{"compound": "tin antimonide SnSb", "space_group": "R3̄m, #166", "method": "r2SCAN meta-GGA", "volume [Å³/atom]": 29.1, "expt.": "SnSb (Fm-3m): volume = 28.79 Å³/atom (diffraction)"}